formula	symmetry	system	functional	remark	computed bandgap [eV]	lab value
orthorhombic Cs2PdS2	Immm	-	DFT (PBEsol)	-	0.99	-
SrB2S4	Cccm	-	revPBE0	-	4.35	-
monoclinic Mg2Zn3Se3Te2	Cm	-	DFT (PBEsol)	-	1.34	-
tetragonal Tl2CdZnF6	P4/mmm	under 6 GPa	r2SCAN meta-GGA	-	4.11	-
rhombohedral ZnAlAsS	R3m	(10-10) plane strained biaxially by +1%	HSEsol	-	2.00	-
C40 vanadium disilicide	-	under uniaxial strain of -2.4% in the [11-20] direction	DFT-LDA	-	0.00	unstrained VSi2 (P6222): band gap = 0 eV (a metal, no gap)
MoF3	C2/m	-	HSE06 hybrid DFT	-	1.29	-
AgGaSSe	I212121	-	HSE06 hybrid DFT	-	1.86	AgGaSSe (alloy, I-42d): band gap = 2.33 eV (nanostructure, UV-vis absorption edge extrapolation)
rhombohedral CdIrF6	R-3	-	DFT (PBEsol)	-	0.00	-
InAl3P4	Cm	-	DFT (PBEsol)	-	1.37	-
hexagonal SnGe	P-6m2	under uniaxial strain of +1.5% in the [0001] direction	optB86b-vdW	-	0.00	-
cubic K2NaIrH6	Fm-3m	(110) plane strained biaxially by +1.6%	OFR2	-	2.62	-
cubic Ca2HgPb	Fm-3m	-	HISS+SOC	doubtful: the gap is so narrow that the bands may be crossed or inverted	0.14	-
tetragonal KRbH2F4	I422	-	PBE0	-	9.77	-
D022 NbAl3	I4/mmm	-1.5% uniaxial strain along [100]	revTPSS	-	0.00	unstrained NbAl3 (tI8 (Al3Ti type), I4/mmm): band gap = 0 eV (a metal, no gap)
rhombohedral Ba2Ni2In	R-3m	under 2 GPa	HSE06 hybrid DFT	-	0.00	-
trigonal Au2AgInSb	P3m1	-	HSE06 hybrid DFT	doubtful: it relaxed to a cell whose proportions differ from the given one's by over 8%	0.00	-
6H-cadmium(II) iodide	P3m1	-	HSE06+D3(BJ)	-	3.17	CdI2 (phase not stated): band gap = 3.5 eV
Li2PdH6	Fm-3m	-	DFT (PBEsol)	-	1.78	-
tetragonal diindium tritelluride	I41md	-	HSE06 hybrid DFT	-	1.94	In2Te3 (F-43m): band gap = 1.0 eV (298 K)
monoclinic NaCu2PSe3S	Cm	-	HSE06 hybrid DFT	-	2.23	-
MgCdS2	R3m	at 1.5 GPa	HSE06 hybrid DFT	-	3.04	-
orthorhombic MoPd2Ir	Cmcm	-	HSE06 hybrid DFT	-	0.00	-
Rb4AuICl2	P2/m	-	DD-RSH-CAM	-	4.88	-